Simulation summary

When rock-salt lanthanum monosulfide (pressurized to 3 GPa) is calculated with DFT-PBE, the N(E) within ~0.2 eV of E$_F$ is 0.559 states/eV per atom, the average Fermi velocity is 7.061 10⁵ m/s, the intraband plasma frequency ω$_p$ (isotropic average) is 5.855 eV and the product of resistivity and electron mean free path, averaged over directions is 11.01 10⁻¹⁶ Ω m². We ran LAK on beta-Ni3Sb (Fm-3m) and found that its N(E) within ~0.2 eV of E$_F$ is 0.656 states/eV per atom and its average Fermi velocity is 5.276 10⁵ m/s. We ran LAK on orthorhombic Sn$_8$AuCu (C222) and found that its N(E) within ~0.2 eV of E$_F$ is 0.407 states/eV per atom. When orthorhombic Nb$_2$Ta$_3$N$_5$ (Amm2) ((001) in-plane biaxial strain of +1%) is calculated with DFT (r2SCAN), the N(E) within ~0.2 eV of E$_F$ is 0.036 states/eV per atom, the total energy per atom referenced to zero strain is 5.230 meV atom⁻¹ and the average of the two in-plane principal stresses (tension taken as positive) is 7.620 GPa. When CrFeCo4Ge2 (R-3m) is calculated with DFT-PBEsol (remark: doubtful), the N(E) within ~0.2 eV of E$_F$ is 0.533 states/eV per atom and the electron spin polarization in an energy window around E$_F$ is 26.10 %. When tetragonal B$_2$SbN (P$\bar{4}$m2) is calculated with WC, the N(E) within ~0.2 eV of E$_F$ is 0.353 states/eV per atom and the average Fermi velocity is 6.357 10⁵ m/s. We ran DFT (r2SCAN) on orthorhombic distrontium cuprate (Immm) (ε_[010] = +0.75%, uniaxial) and found that its N(E) within ~0.2 eV of E$_F$ is 0.115 states/eV per atom, its total energy per atom referenced to zero strain is 0.392 meV atom⁻¹ and its uniaxial normal stress (compression negative) is 1.278 GPa. When orthorhombic AlZn$_3$Pt$_3$Ge (Amm2) is calculated with PW91, the N(E) within ~0.2 eV of E$_F$ is 0.354 states/eV per atom. We ran vdW-DF-cx on hexagonal NbNiS$_4$ (P$\bar{6}$m2) ((0001) in-plane biaxial strain of +1.2%) and found that its N(E) within ~0.2 eV of E$_F$ is 0.535 states/eV per atom, its total energy per atom referenced to zero strain is 2.497 meV atom⁻¹ and its average of the two in-plane principal stresses (tension taken as positive) is 2.086 GPa. When β′-AgZn (Pm-3m) (-2% biaxial strain in the (001) plane) is calculated with MS2, the N(E) within ~0.2 eV of E$_F$ is 0.241 states/eV per atom and the average Fermi velocity is 14.15 10⁵ m/s. We ran DFT-PBEsol on tetragonal AuHf$_2$ (I4/mmm) (-2.25% strain along the [100] axis, no transverse cell relaxation) and found that its N(E) within ~0.2 eV of E$_F$ is 0.350 states/eV per atom, its average Fermi velocity is 5.171 10⁵ m/s, its total energy per atom referenced to zero strain is 7.232 meV atom⁻¹ and its uniaxial normal stress (compression negative) is -5.357 GPa. When monoclinic Mo$_2$W$_2$Nb (Cm) is calculated with DFT-PBE, the N(E) within ~0.2 eV of E$_F$ is 0.467 states/eV per atom. We ran DFT-PBEsol on rhombohedral SnGePb$_3$ (R3m) and found that its N(E) within ~0.2 eV of E$_F$ is 0.228 states/eV per atom. When cubic ZnAu$_2$ (Fd$\bar{3}$m) (lattice fixed to that of Au$_2$Pb) is calculated with DFT-PBEsol, the N(E) within ~0.2 eV of E$_F$ is 0.313 states/eV per atom. We ran DFT-PBEsol on cubic Sn$_5$Ge$_3$ (P$\bar{4}$3m) (ε$_{biax}$ = +2.4% in the (001) plane, all other strains zero) and found that its N(E) within ~0.2 eV of E$_F$ is 0.087 states/eV per atom, its total energy per atom referenced to zero strain is 10.79 meV atom⁻¹ and its average of the two in-plane principal stresses (tension taken as positive) is 2.368 GPa. We ran DFT-PBEsol on a sheet of NaGaSSe and found that its N(E) within ~0.2 eV of E$_F$ is 1.376 states/eV per atom. We ran DFT-PBE on HfV2C2Si (P3m1) and found that its N(E) within ~0.2 eV of E$_F$ is 0.627 states/eV per atom. We ran DFT-PBE on orthorhombic Ni$_2$GeSi (Pmn2$_1$) and found that its N(E) within ~0.2 eV of E$_F$ is 0.313 states/eV per atom. When D022-Ga$_3$Ti is calculated with DFT (LDA), the N(E) within ~0.2 eV of E$_F$ is 0.346 states/eV per atom and the average Fermi velocity is 5.630 10⁵ m/s. We ran DFT-PBE on rock-salt NbC (Fm-3m) (on the lattice of NbN) and found that its N(E) within ~0.2 eV of E$_F$ is 0.350 states/eV per atom, its average Fermi velocity is 8.392 10⁵ m/s, its Hill shear modulus is 236.3 GPa, its E$_{Hill}$ is 582.4 GPa, its second-order elastic constant C$_{11}$ is 800.1 GPa and its second-order elastic constant C$_{12}$ is 143.5 GPa. When unstrained NbC (Fm-3m) is measured, the shear modulus is 198 GPa (room-temperature experiment of Brown et al. 1966) and the Young's modulus is 580 GPa. When unstrained NbC (rock salt, Fm-3m) is measured, the C11 is 620 GPa (single crystal) and the C12 is 200 GPa (single crystal). When cubic W$_3$SiC$_4$ (P$\bar{4}$3m) is calculated with DFT-PBEsol, the N(E) within ~0.2 eV of E$_F$ is 0.495 states/eV per atom. We ran DFT (LDA) on PdPtNi2O4 (C2/m) (-1.2% biaxial strain in the (100) plane) and found that its N(E) within ~0.2 eV of E$_F$ is 0.666 states/eV per atom, its total energy per atom referenced to zero strain is 3.630 meV atom⁻¹ and its average of the two in-plane principal stresses (tension taken as positive) is -4.552 GPa. When cubic NbSrO$_3$ (Pm$\bar{3}$m) (pressurized to 20 GPa) is calculated with DFT-PBEsol, the N(E) within ~0.2 eV of E$_F$ is 0.207 states/eV per atom. We ran DFT-PBE on monoclinic MnWB$_8$ (P2/m) (lattice fixed to that of CrMnB$_8$) and found that its N(E) within ~0.2 eV of E$_F$ is 0.153 states/eV per atom, its electron spin polarization in an energy window around E$_F$ is 17.18 % and its maximum spin magnetic moment on a single atom is 0.628 μB. We ran SCAN on trigonal AgHg$_2$F$_3$ (P$\bar{3}$m1) and found that its N(E) within ~0.2 eV of E$_F$ is 0.244 states/eV per atom. We ran DFT-PBEsol on ZnAuAlO4 (R3m) (at 16 GPa) and found that its N(E) within ~0.2 eV of E$_F$ is 0.314 states/eV per atom. We ran DFT-PBEsol on an atomically thin sheet of W$_2$TaS$_5$Se and found that its N(E) within ~0.2 eV of E$_F$ is 0.356 states/eV per atom. When hexagonal PbGe (P6$_3$mc) is calculated with DFT (r2SCAN), the N(E) within ~0.2 eV of E$_F$ is 0.110 states/eV per atom. When hexagonal BiInAu$_4$ (P$\bar{6}$m2) (pressurized to 8 GPa) is calculated with WC, the N(E) within ~0.2 eV of E$_F$ is 0.346 states/eV per atom. When rhombohedral thallium bismuth sulfide (R$\bar{3}$m) (lattice fixed to that of TlInS$_2$) is calculated with DFT-PBEsol, the N(E) within ~0.2 eV of E$_F$ is 0.053 states/eV per atom. We ran DFT-PBE on monoclinic CaBaSi$_4$ (P2/m) (ε_[010] = +2%, uniaxial) and found that its N(E) within ~0.2 eV of E$_F$ is 0.211 states/eV per atom, its total energy per atom referenced to zero strain is 2.566 meV atom⁻¹ and its uniaxial normal stress (compression negative) is 1.626 GPa. We ran DFT-PBEsol on cubic AgZr$_3$ (Pm$\bar{3}$m) ((001) in-plane biaxial strain of -1.5%) and found that its N(E) within ~0.2 eV of E$_F$ is 1.287 states/eV per atom, its average Fermi velocity is 2.900 10⁵ m/s, its total energy per atom referenced to zero strain is 3.303 meV atom⁻¹ and its average of the two in-plane principal stresses (tension taken as positive) is -1.668 GPa.